Calculated properties

At the MACE-MPA-0 (machine-learned potential) level, NbZrHfTiO8 (space group Pmmm) shows a Debye temperature derived from elastic moduli of 540.5 K. At the DFT (PBEsol) level, Ta substituting for W in WMoO6 (space group P4cc) (1 in 4) shows an a-axis lattice constant of 5.330 Å, a lattice parameter c of 7.920 Å, an average distance from the dopant site to its 5 nearest neighbors of 1.932 Å and a relative change in volume per atom of 4.386 %. At the PBE+D3(BJ) level, ZrHfS2Se2 (space group C2/m) shows an a-axis lattice constant of 13.40 Å, a unit-cell edge length b of 3.668 Å, a lattice parameter c of 6.351 Å, a volumetric mass density of 5.894 g/cm³, an average nearest-neighbor distance of 2.591 Å and a cell angle beta (conventional cell) of 117.4 deg. According to DFT-LDA, F replacing Cl (site 1 of 2) in Rb4HCl3 (space group P4/mmm) (1 in 12) (remark: doubtful: it includes the strain energy of another functional's geometry) has a substitutional energy of -1.08 eV. At the MACE-MPA-0 (machine-learned potential) level, SnZn2GeO6 (space group R3) shows a Debye temperature derived from elastic moduli of 383.4 K. According to DFT (PBEsol), Li substituting for Au in Ti6IrAu (space group Pm-3) (1 in 4) has an a-axis lattice constant of 4.996 Å, an average distance from the dopant site to its 12 nearest neighbors of 2.827 Å and a relative change in volume per atom of 0.132 %. According to PBE+D3(BJ), a (0001)-oriented surface of α-quartz SiO2 (space group P3_221) (7.4 Å film) (remark: doubtful: it includes the strain energy of another functional's geometry) has a surface energy γ of 2.24 J m-2. When SiO2 (quartz, P3121) is measured, the mean surface energy is 0.78 J/m² (powder). According to r2SCAN meta-GGA, a 2D form of rhombohedral graphite (C) (space group R-3m) (3 layers) (remark: doubtful) has a work function of 4.35 eV. Experimentally, C (P63/mmc) has a work function of 4.8 eV (film, 7 layers, Kelvin probe force microscopy in ultra-high vacuum). At the DFT (PBEsol) level, a (001)-oriented surface of rutile CrO2 (space group P4_2/mnm) (7.2 Å film) shows a surface energy γ of 1.79 J m-2. According to DFT-LDA, a neutral Mn-on-V antisite in MnVO4 (space group Cmmm) (24-atom cell, from the pure elements) (remark: doubtful: it includes the strain energy of another functional's geometry) has a formation energy of 2.74 eV. At the LAK level, Bi2GaIn (space group R3m) shows a N(E) within ~0.4 eV of EF of 0.094 states/eV per atom. At the DFT (PBEsol) level, the (010) surface of Al2PAs (space group Cm) (6.0 Å film) shows a calculated bandgap of 0.30 eV. At the r2SCAN meta-GGA level, vacancy-ordered double perovskite Cs2PtCl6 (space group Fm-3m) shows a hole conductivity effective mass (directional harmonic mean) of 3.629 mₑ and a maximum phonon frequency at Γ (simulation cell) of 330.6 cm-1. According to SevenNet-0 (machine-learned potential), TiHf2C3 (space group I4/mmm) has an elastic stiffness coefficient c44 of 118.2 GPa, a Poisson's ratio (Hill) of 0.258, a longitudinal wave speed cL in a polycrystal of 6.718 km s⁻¹, a polycrystalline transverse sound velocity of 3.835 km s⁻¹ and a Debye temperature derived from elastic moduli of 556.1 K. According to DFT (PBE), zinc-blende InSb (space group F-43m) has a cell volume per atom of 36.6 A^3/atom. In the lab, InSb (F-43m) shows a volume of 33.98 Å³/atom (diffraction). According to DFT-LDA, a (100) film of MnO2 (about 9 Å thick, with S for the outermost O) (remark: doubtful) has a N(E) within ~0.2 eV of EF of 0.526 states/eV per atom and a near-EF spin polarization of 19.61 %. At the DFT-LDA level, Hf3VN4 (space group R-3m) shows a N(E) within ~0.4 eV of EF of 0.449 states/eV per atom. According to HSE06@PBE, wurtzite AlN (space group P63mc) has a calculated widest gap in the density of states around EF of 5.616 eV and a calculated occupied-unoccupied gap of 5.616 eV. Measurements on it find a band gap of 6.2 eV (2H, 300 K). According to DFT (PBE), a (11-20)-oriented surface of ilmenite NbLiO3 (10.4 Å film) has an electron affinity of 3.28 eV. Measurements on NbLiO3 (R3c) find an electron affinity of 1.5 eV. At the DFT (PBE) level, a (110)-oriented surface of TiZrN2 (space group P4/mmm) (4.4 Å film) (remark: doubtful: it includes the strain energy of another functional's geometry) shows a surface energy γ of 1.23 J m-2. At the DFT (PBE) level, Sn replacing As in AuSrAs (space group Cmcm) (under +3% of biaxial strain in the (10-10) plane (on the ordered crystal's own axes), 1 in 8) shows a substitutional energy of 0.67 eV. At the DFT (PBE) level, TiAl5 (space group P-62m) shows a product of resistivity and electron mean free path, averaged over directions of 11.39 10⁻¹⁶ Ω m², a ρ0λ within the basal plane of 14.40 10⁻¹⁶ Ω m², a bulk resistivity × MFP, c direction of 8.027 10⁻¹⁶ Ω m² and an alloy formation energy referenced to the P63/mmc phases of titanium and aluminum of -91.33 meV per atom. At the r2SCAN meta-GGA level, NbZr4N5 (space group C2/m) shows a N(E) within ~0.4 eV of EF of 0.323 states/eV per atom. According to PET-OMAD-S (machine-learned potential), the (010) surface of SnSi2N4 (space group P21/m) (6.1 Å film) has a surface energy γ of 1.98 J m-2.